DFT results

r²SCAN predicts that Mg8Sn3Si (space group Pm-3m) has a calculated energy gap of 0.27 eV.
r²SCAN predicts that ZrMo (space group Pm-3m) has a calculated energy gap of 0.00 eV.
GW (G₀W₀@PBE) gives cubic boron arsenide (space group F-43m) (under biaxial strain of +0.8% in the (111) plane) a calculated energy gap of 1.73 eV. Measurements on unstrained BAs (zincblende, F-43m) find a band gap of 1.83 eV (single crystal, UV-Vis transmission).
GW (G₀W₀@PBEsol) predicts that magnesium germanium nitride (space group P3m1) has a calculated energy gap of 1.30 eV. Measurements on MgGeN2 (Pna21) find a band gap of 4.28 eV (film, optical transmittance).
rev-vdW-DF2 predicts that kotulskite (palladium monotelluride) (at 2 gigapascals) has a calculated energy gap of 0.00 eV. Measurements on PdTe (P63/mmc) at ambient pressure find a band gap of 0 eV (a metal, no gap).
LDA gives sodium hydride (space group Fm-3m) a calculated energy gap of 3.45 eV.
PBEsol gives Be2C (space group Fm-3m) (-1.6% biaxial strain in the (001) plane) a calculated energy gap of 0.96 eV.
PBEsol gives CrB-type NiZr a calculated energy gap of 0.00 eV. Measurements on it find a band gap of 0 eV (CrB type, a metal, no gap).
HSE06 predicts that carbon (space group Fd-3m) has a calculated energy gap of 5.33 eV. In the lab, C (Fd-3m) shows a band gap of 5.47 eV (diamond II).
HSE06@PBE gives AlB2N2P (space group I-4m2) a calculated energy gap of 1.91 eV.
PBE predicts that rhombohedral Bi (space group R-3m) (at 1 GPa) has a calculated energy gap of 0.00 eV. Measurements on Bi (R-3m) at ambient pressure find a smallest direct gap of 0.01 eV (0 K, L-point gap of a semimetal, indirect band overlap).
MS2 predicts that MgZnO2 (space group P4/mmm) (+2.4% biaxial strain in the (001) plane) has a calculated energy gap of 1.41 eV. In experiments on MgZnO2 (alloy, P63mc), the band gap is 4.5 eV (film).